Crystal & Symmetry & Case & Method & Remark & Result & observed \\
\hline
MnGe2O5 & #2 & - & vdW-DF2 & not the ground state & maximum atom-resolved spin moment 4.582 Bohr magnetons & - \\
SrCaFeGeO6 & #119 & - & HSE06 hybrid DFT & - & maximum atom-resolved spin moment 3.669 Bohr magnetons & - \\
FePO4 & #5 & - & HSE06 hybrid DFT & - & maximum atom-resolved spin moment 4.198 Bohr magnetons & FePO4 (Pnma): ordered moment 4.15 μB (for Fe, at 2 K, by neutron diffraction, on a powder) \\
CsRb2MnO4 & #121 & at a pressure of 1 GPa & DFT (PBEsol) & - & maximum atom-resolved spin moment 1.390 Bohr magnetons & - \\
β-RbCrCl3 & - & - & HSE06 hybrid DFT & - & maximum atom-resolved spin moment 3.716 Bohr magnetons & - \\
LaCoNb2O7Br & #123 & (001) plane strained biaxially by -1.5% & HSEsol & - & maximum atom-resolved spin moment 2.687 Bohr magnetons & - \\
wolframite NiWO4 & - & +2% (010) biaxial strain, out-of-plane dimension fixed & r2SCAN meta-GGA & - & maximum atom-resolved spin moment 1.683 Bohr magnetons; median optical transition energy 5.725 eV; ΔE vs. the undeformed cell 9.710 meV per atom; mean in-plane normal stress in the tension-positive convention 7.436 GPa & unstrained NiWO4 (P2/c): ordered moment 2.25 μB (single crystal, for Ni, single-crystal neutron diffraction) \\
TlCrIO6 & C2 & spins parallel & Hartree-Fock & - & maximum atom-resolved spin moment 2.173 Bohr magnetons & - \\